First-principles data

With DFT (PBEsol), we obtain for hexagonal Li3Sb (constrained to the Li3Bi lattice) a static k value of 13.2.
With DFT (PBEsol), we obtain for macedonite (PbTiO3) (pressure: 2.5 GPa) a static k value of 151.8. Measurements on PbTiO3 (perovskite, P4mm) at ambient pressure find a static permittivity of 200 (approximate value).
Calculations on delafossite CuAlO2 [R-3m] (under biaxial strain of +2.4% in the (0001) plane) with DFT (PBE) yield a static k value of 9.7. When unstrained CuAlO2 (R-3m) is measured, the static permittivity is 5.5 (single crystal, along c, polarized infrared reflectance).
Calculations on ordered GaAs0.25P0.75 [P-43m] with DFT (PBE) (remark: doubtful) yield a static k value of 13.8.
With DFT (PBE), we obtain for CsCl-type RbI [Pm-3m] (on the lattice of KI) a static k value of 7.0. When unstrained RbI (rock salt, Fm-3m) is measured, the static permittivity is 4.94.
With PBE+D3(BJ), we obtain for KH2N [P4_2/ncm] a static k value of 10.4.
Calculations on cubic perovskite CsMgF3 with DFT (PBEsol) yield a static k value of 7.2.
With DFT (PBEsol), we obtain for ordered ZnSe0.5S0.5 [P3m1] (+2% [11-20] uniaxial strain, lateral dimensions fixed) a static k value of 9.8.